DFT results

Compound	Space group	System	Method	Remark	Result	lab value
Ni3Fe	-	slab model of the (111) surface, t ≈ 8 Å, outermost Ni atoms replaced with Pd	PBE	-	work function 5.11 eV	-
Mn2Fe2Pt5Ni7	P2, No. 3	-	PBEsol	-	density 13.49 g/cm³; mean distance to the nearest neighbour 2.533 Å; lattice constant a 5.181 Å; lattice constant b 7.362 Å; lattice constant c 5.188 Å; β of the conventional cell 91.15 °	-
alpha-germanium selenide	-	2D slab, layer count 2	PBEsol	-	ionization energy 4.59 eV	GeSe (orthorhombic (GeS-type, Pnma)): ionisation energy = 5.47 eV (photoemission)
indium monotelluride	I4/mcm, No. 140	(101) surface, 8.1 Å slab	PBEsol	-	ionization energy 4.25 eV	-
SnGeSiN4	Pm	-	PBE	-	calculated widest gap near the Fermi level 1.511 eV; calculated gap between filled and empty levels 1.511 eV	-
Hg2Al3InSe8	C2, No. 5	neutral Se-site vacancy (site 1 of 4), supercell of 28 atoms	PBEsol	-	mean outward shift of the defect site's first shell of neighbours -0.275 Å; largest shift of a host atom 1.488 Å	-
2H-niobium disulfide	-	2D slab, 1-layer-thick film	LDA	-	density of states within about 0.2 eV of the Fermi level 0.863 states/eV per atom	-
SnSiC2	I-42d, No. 122	(110) surface, 6.7 Å slab	rev-vdW-DF2	doubtful: it includes the strain energy of another functional's geometry	surface energy 2.51 J/m²	-
HfZrSe2Te2	P2/m	-	LDA	doubtful: it includes the strain energy of another functional's geometry	formation energy -1.06 eV per atom	-
LaY5Nb2O14	C2/m, No. 12	-	PBEsol	-	density 5.734 g/cm³; mean distance to the nearest neighbour 2.083 Å; lattice constant a 7.308 Å; lattice constant b 10.52 Å; lattice constant c 7.485 Å; β of the conventional cell 90.06 °	-
Ba2ZrSnO6	P4/mmm, No. 123	In on the Zr site, 1 in every 4 substituted	HSE06	-	calculated widest gap near the Fermi level 4.565 eV; calculated gap between filled and empty levels 0.000 eV	undoped BaZr0.5Sn0.5O3 (alloy, Pm-3m): band gap = 4.2 eV (UV-vis diffuse reflectance at room temperature)
MgZnSi2P3N	P1, No. 1	-	PBE	-	formation energy -0.45 eV per atom	-
fcc nickel	-	-	r²SCAN	-	density of states within about 0.2 eV of the Fermi level 1.225 states/eV per atom; mean Fermi velocity 3.560 10⁵ m/s; spin polarisation near the Fermi level -76.96 %; largest spin moment on one atom 0.793 μB	ordered moment = 0.62 μB (for Ni, neutron scattering)
IrAl3	Pm-3m	-	PBEsol	-	lattice constant a 3.845 Å; density 7.980 g/cm³; mean distance to the nearest neighbour 2.719 Å; shortest distance between two atoms 2.719 Å	-
LiAsSe2	C2/m	(110) surface, 16.3 Å film	optB86b-vdW	-	electron affinity 4.87 eV	-
Cs2AgAlCl6	Fm-3m	neutral Cs vacancy, 40-atom cell, from the pure elements	PBEsol	-	formation energy 5.14 eV	-
SnCuO2	P4mm, No. 99	2D slab, 1-layer-thick film	LDA	doubtful	density of states within about 0.2 eV of the Fermi level 0.237 states/eV per atom	-
Cd2Sb2Te5	P-3m1, No. 164	neutral Sb-site vacancy, 36-atom simulation cell, with respect to the elemental phases	PBEsol+D3(BJ)	doubtful: it includes the strain energy of another functional's geometry	formation energy 2.14 eV	-
PtNiGe2	Pmc21	(010) surface, 12.1 Å film	PBE	-	work function 4.70 eV	-
GeSi3	P3m1, No. 156	neutral Si-site vacancy (next to 1 Ge and 3 Si), biaxially strained by -1.5% in the (0001) plane, supercell of 36 atoms, silicon-rich	AM05	doubtful: it includes the strain energy of another functional's geometry	formation energy 3.22 eV	-
Al4B2O	Cm	-	r²SCAN	-	mean distance from B to its nearest neighbour 1.905 Å; mean distance from Al to its nearest neighbour 1.913 Å	-
vanadium(III) oxychloride	Pmmn, No. 59	neutral Cl-site vacancy, biaxially strained by +1.5% in the (001) plane, cell of 24 atoms	r2SCAN+D3(BJ)-ATM	-	calculated gap between filled and empty levels 0.000 eV	-
Ga4TeSe3	P3m1	S substituting for Se (site 6 of 6), 1 in 18	HSE06@PBE	-	calculated widest gap near the Fermi level 1.107 eV; calculated gap between filled and empty levels 1.107 eV	-
MnBi2Se2Te2	R-3m	sheet, 1 layer	PBE+D3(BJ)	-	mean distance to the nearest neighbour 2.895 Å; height between the outermost atoms 10.33 Å; lattice constant a 4.135 Å	-